DFT results

When unstrained SiC (27-layer polytype, R3m) is measured, the volume is 10.34 Å³/atom (diffraction). Calculations on silicon carbide [#115] (biaxial ε∥ = -1%, (001) plane) with PBEsol yield an average volume per atom of 10 Å³ per atom. Calculations on C23H12F3NO6Se4 [#2] with optB88-vdW (remark: doubtful: it includes the strain energy of another functional's geometry) yield a ΔHf of -0.3 eV/atom. Calculations on 1T-VTe2 [P-3m1] (-0.5% uniaxial strain along [0001]) with rev-vdW-DF2 yield a calculated band gap Eg of 0.0 eV. With PET-MAD-S 1.6 (machine-learned potential), we obtain for Pb2HgSn3S6 [#12] (remark: without LO-TO splitting) a highest Γ-point phonon frequency of 307 cm-1. With SG4, we obtain for Hf2SnGeO8 [Cmmm] (remark: without LO-TO splitting) a highest Γ-point phonon frequency of 781 cm-1. With SevenNet-0 (machine-learned potential), we obtain for Sc4BSb2 [#139] a C44 of 23.44 GPa and a Poisson's ratio (Voigt–Reuss–Hill average) of 0.326. With PET-OMat-S (machine-learned potential), we obtain for AlB6N7 [#146] (remark: without LO-TO splitting) a highest Γ-point phonon frequency of 1386 cm-1. With PET-OMat-S (machine-learned potential), we obtain for FeCo2Rh [#25] (remark: not the ground state) a ΔHf of 0.0 eV/atom. Calculations on Co2Pb5 [#166] with r2SCAN yield a compression modulus of 68 GPa. Calculations on PdGeSe4 [P2/m] with r²SCAN-L (remark: doubtful: it includes the strain energy of another functional's geometry) yield a ΔHf of -0.2 eV/atom. With LDA, we obtain for TaCoAgAl [#216] (with the lattice vectors of TaRuAgAl) a maximum spin magnetic moment on a single atom of 0.000 Bohr magnetons. Calculations on Ni4BGe [#123] with r2SCAN yield a ΔHf of -0.2 eV/atom. As measured, C10H15N3O8 (P1) has a volume of 8.78 Å³/atom (291 K, diffraction). Calculations on C10H15N3O8 [#1] with SevenNet-0+D3(BJ) (machine-learned potential) yield an average volume per atom of 9 Å³ per atom. With PBEsol+D3, we obtain for Na2HI [P4/mmm] a compression modulus of 20 GPa. Calculations on Li3AgH4Se4 [P2] with HLE17 yield a reciprocal of the direction-averaged inverse hole effective mass of 1.006 mₑ. With AM05, we obtain for Fe3Pt8 [#12] a magnetization M of 1.0 μB per atom.